DFT results

Q: What does PBEsol give for Mo5Nb in Cmmm (ε_biax = +1% in the (001) plane)?
A: The N(E) within ~0.2 eV of EF is 0.542 states/eV per atom, the strain-induced change in total energy is 3.799 meV per atom and the mean biaxial stress (tension positive) is 4.035 GPa.

Task: estimate the PBE result for Ca2SeTe in R-3m (-3% biaxial strain in the (10-10) plane).
Answer: strain-induced change in total energy 14.80 meV per atom and mean biaxial stress (tension positive) -2.741 GPa

Q: What does r2SCAN give for Mg2TiSiO6 in R3?
A: The calculated electronic band gap is 3.91 eV.

Task: estimate the MACE-MPA-0 (machine-learned potential) result for VMnP2 in P-3m1.
Answer: bulk modulus K 155 GPa

Task: estimate the LDA result for Sc2Ge2S5 in P-3m1.
Answer: volume per atom 19.4 Å³ per atom

Q: What does PBEsol give for SnCdO2 in P4mm?
A: The mh* (harmonic average over directions) is 0.687 m0.

Q: What does PET-OMat-S (machine-learned potential) give for ZrHfO4 in P-4m2 (ε_biax = +0.75% in the (001) plane) (remark: without LO-TO splitting)?
A: The maximum zone-center phonon frequency (no LO-TO splitting) is 623 cm⁻¹.

Q: What does PBE give for rutile HfO2 in P42/mnm?
A: The elastic tensor component C33 is 466.5 GPa and the elastic tensor component C44 is 104.2 GPa.

Q: What does PBEsol give for Pt2MoNb in Pm (+2% (001) biaxial strain, out-of-plane dimension fixed)?
A: The N(E) within ~0.2 eV of EF is 0.910 states/eV per atom, the strain-induced change in total energy is 21.79 meV per atom and the mean biaxial stress (tension positive) is 11.04 GPa.

As measured, Ta (Im-3m) has a bulk modulus of 196 GPa (single crystal, 298 K, ultrasonic pulse superposition).
Task: estimate the LDA result for α-Ta.
Answer: bulk modulus K 229 GPa

Q: What does LDA give for Fe4ZrY in F-43m?
A: The N(E) within ~0.2 eV of EF is 0.960 states/eV per atom, the spin polarisation near the Fermi level is 6.85 % and the maximum atom-resolved spin moment is 1.583 μ_B.

Q: What does PET-OMat-S (machine-learned potential) give for NiCoTaSi2 in I-4m2?
A: The wavenumber of the lowest-lying optical phonon at the Brillouin zone centre (negative if imaginary) is 128.8 cm⁻¹.

Q: What does TPSS give for clinopyroxene MgGeO3?
A: The electron band mass is 0.34 m0.

Task: estimate the LDA result for cubic perovskite ZrCaO3 (remark: doubtful).
Answer: mh* (harmonic average over directions) 1.220 m0

Q: What does HSE06@PBE give for HfSiN2O in Cc?
A: The calculated electronic band gap is 5.00 eV.

Q: What does LDA give for Ta4NbC5 in R-3m?
A: The unit-cell edge length a is 3.130 angstrom, the length of lattice vector c is 38.33 angstrom, the ρ is 13.44 g cm⁻³, the mean NN distance is 2.210 angstrom, the minimum distance from C to its nearest neighbors is 2.203 angstrom and the distance from carbon to the furthest atom in its first coordination sphere is 2.221 angstrom.

Task: estimate the PET-OMat-S (machine-learned potential) result for CsLiSnN2 in P-4m2 (-0.5% biaxial strain in the (001) plane).
Answer: strain-induced change in total energy 0.387 meV per atom and mean biaxial stress (tension positive) -0.631 GPa

Task: estimate the PBE result for Hg-1223 (Cu3Ca2Ba2HgO8) (+1% (001) biaxial strain, out-of-plane dimension fixed).
Answer: calculated electronic band gap 0.00 eV

Q: What does GLLB-SC give for PbGeO2 in Cm?
A: The mh* (harmonic average over directions) is 2.513 m0.

Q: What does PBE give for Zr2Nb3N5 in R-3m?
A: The unit-cell edge length a is 3.170 angstrom, the length of lattice vector c is 38.91 angstrom, the ρ is 7.816 g cm⁻³ and the mean NN distance is 2.234 angstrom.

Task: estimate the PBE result for Zn2SSe in P-4m2 (ε_biax = +3% in the (001) plane).
Answer: unit-cell edge length a 4.073 angstrom, length of lattice vector c 5.394 angstrom, ρ 4.487 g cm⁻³, mean NN distance 2.423 angstrom, minimum distance from Se to its nearest neighbors 2.482 angstrom and distance from selenium to the furthest atom in its first coordination sphere 2.482 angstrom

Q: What does RPBE give for YIn2Al2N5 in Cm (-1% uniaxial strain along [010])?
A: The electron band mass is 0.23 m0.

Task: estimate the LDA result for NbPbSi2Ge4 in Pm (remark: doubtful: it includes the strain energy of another functional's geometry).
Answer: E_form 0.19 eV atom⁻¹

Task: estimate the PBE+U result for Rh2DyEuAs4 in Immm.
Answer: unit-cell edge length a 4.430 angstrom, b 8.635 angstrom and length of lattice vector c 16.77 angstrom